## Ga1 In1 Se2 (P-3m1), 2D sheet, 2-layer
LDA results
calculated direct band gap: 1.028 eV

## Ge1 Sn1 (Pmma), (001) facet, d_slab = 12.3 Å, hydrogen termination
PET-OMat-S (machine-learned potential) results
excess energy per unit surface area vs. the bulk and free H2 molecules: 0.682 J/m²

## NaReO4 (I41/a)
PBEsol results
maximum zone-centre phonon frequency ω_max of the modelled cell: 961.4 cm-1

## rocksalt zirconium nitride, (110) facet, film 11.3 angstroms in thickness
LDA results
remark: doubtful: it includes the strain energy of another functional's geometry
γ_surf: 3.1 J/m²

## iridium ditelluride (C2/m), (001) facet, film 9.0 angstroms in thickness
PBE results
γ_surf: 0.7 J/m²

## TiSTe, neutral Ti vacancy in a sheet, under +1% of biaxial strain in its plane, 36-atom cell, from the pure elements
r2SCAN results
remark: doubtful: it includes the strain energy of another functional's geometry
formation energy E_f: 4.3 eV

## hcp cadmium, (0001) facet, film 11.3 angstroms in thickness
PBE results
remark: doubtful
average DOS within approximately ±0.2 eV of the Fermi level: 0.197 states/eV per atom

## C1 N1 Zr3 (R-3), neutral oxygen interstitial defect, vs. pure elements, 30 atoms/cell
MACE-MPA-0 (machine-learned potential) results
formation energy E_f: -4.8 eV

## CoNiSi4 (P4/mmm), (101) surface, 9.3 Å film
PBE results
average nearest-neighbor distance: 2.308 Å
extent of the slab's atomic coordinates along the surface normal: 7.689 Å
smallest interatomic separation: 2.281 Å

## Au2SnS3 (Cc), neutral Au vacancy (site 2 of 2), 36-atom cell
r2SCAN results
net magnetic moment of the simulation cell (spin only): 1 Bohr magnetons
max. atomic spin moment m_s: 0.226 Bohr magnetons

## B20 nickel monosilicide (P213), (001) facet, film 9.0 angstroms in thickness
r2SCAN results
workfunction: 4.8 eV
measured: NiSi (Pnma): work function = 4.7 eV

## Ag6 Si1 Zn1 (Pmm2), lithium on the zinc site, substituted fraction x = 1/4
MACE-MPA-0 (machine-learned potential) results
substitution energy: -0.8 eV

## C2/c ferrous metasilicate clinopyroxene, (001) facet, film 7.5 angstroms in thickness
LDA results
max. atomic spin moment m_s: 3.756 Bohr magnetons

## As1 Ga1 In1 Sb1 (R3m), (11-20) facet, film 6.4 angstroms in thickness
WC results
remark: doubtful: the gap is so narrow that the bands may be crossed or inverted
calculated direct band gap: 0.302 eV

## aluminum arsenide, (110) facet, film 4.0 angstroms in thickness
HSE06@PBE results
calculated direct band gap: 2.924 eV
measured: bulk AlAs (zinc blende, F-43m): smallest direct gap = 3.03 eV (300 K)

## Bi1 Cl12 Y3 (Im-3m)
PBE results
remark: doubtful: it includes the strain energy of another functional's geometry
enthalpy of formation: -2.0 eV per atom

## Co1 Mn1 P1 (Pnma), (010) facet, film 5.1 angstroms in thickness
PBEsol results
workfunction: 4.7 eV

## As1 Ga2 In2 P1 Sb2 (P1)
r2SCAN results
remark: doubtful: it includes the strain energy of another functional's geometry
enthalpy of formation: -0.3 eV per atom

## Ag1 In1 (C2/m)
PBEsol results
average DOS within approximately ±0.2 eV of the Fermi level: 0.317 states/eV per atom
average Fermi velocity: 12.10 10⁵ m/s

## H1 Si4, 2D sheet, outermost H replaced by Br
PBE results
ionization potential (IP): 5.4 eV

## Co1 Na3 O3 (I-43m)
PBE results
max. atomic spin moment m_s: 2.669 Bohr magnetons

## Re1 Si4 Ta1 (C2/m)
PET-OMAD-S (machine-learned potential) results
average volume per atom: 14 Å³/atom

## rhombohedral bismuth, (11-20) facet, film 6.9 angstroms in thickness
PBE results
ionization potential (IP): 4.4 eV

## orthorhombic rhodium germanide
AM05 results
average DOS within approximately ±0.2 eV of the Fermi level: 0.492 states/eV per atom

## Ga1 In3 Se2 Te2 (P3m1), neutral gallium-site vacancy, 32 atoms per supercell
revPBE+D3 results
remark: doubtful: the moment doesn't fit the electron count, so bands are partly filled on this k-mesh
net magnetic moment of the simulation cell (spin only): 0.566 Bohr magnetons
max. atomic spin moment m_s: 0.069 Bohr magnetons

## Br2 K1 Tl1 (P-3m1), (11-20) facet, film 6.8 angstroms in thickness
PBE results
ionization potential (IP): 5.3 eV

## HfGeO4 (Cmmm), neutral O interstitial, 24-atom cell
PBE results
maximum atomic displacement in the host lattice: 0.707 Å

## beta-AlGaO3
PBE results
density: 4.710 g cm⁻³
average nearest-neighbor distance: 1.866 Å
a-axis length: 12.16 Å
lattice parameter b: 2.992 Å
lattice constant c: 5.785 Å
conventional unit cell angle β: 104.3 deg

## α-tin monoselenide (Pnma), 2D sheet, 2-layer
LDA results
ionization potential (IP): 4.6 eV
measured: SnSe (orthorhombic (GeS-type, Pnma)): ionisation energy = 4.92 eV ((100) face, XPS secondary cut-off)

## alpha-quartz GeO2 (P3121), (0001) surface, 7.5 Å film
LDA results
conduction band minimum below the vacuum level: 5.7 eV

## Bi1 Ga1 I1 In1 (P63mc), (10-10) facet, film 13.2 angstroms in thickness
PBE+D3 results
calculated band gap E_g: 0.3 eV

## thallium(I) chloride (Fm-3m)
LAK results
remark: doubtful: it includes the strain energy of another functional's geometry
enthalpy of formation: -1.4 eV per atom
measured: TlCl (Pm-3m): formation enthalpy = -204.1 kJ/mol (298 K)